First-principles data

At the DFT (PBEsol) level, potassium fluoride (Fm-3m) shows a mean atomic volume of 18.5 Å3/atom. When it is measured, the volume is 19.11 Å³/atom (diffraction).